Calculated properties

Crystal	Space group	Case	Method	Remark	Result	experimental value
Sc3AlN4	P2/m	-	optB88-vdW	-	volume 10.8 Å³ per atom	-
NTe	#63	input structure: Cmcm, No. 63	r2SCAN	doubtful: it includes the strain energy of another functional's geometry	formation energy 0.88 eV per atom	-
NiO	#156	-	r2SCAN	-	reflectance at 589 nm 43.68 %; refractive index at 589 nm 1.651; extinction coefficient at 589 nm 2.167; refractive index at 193 nm 1.680; extinction coefficient at 193 nm 1.070	NiO (Fm-3m): refractive index 2.37 (at 671 nm)
Ag2S2Sr	#15	-	r2SCAN	-	mean electron effective mass 0.29 electron masses	-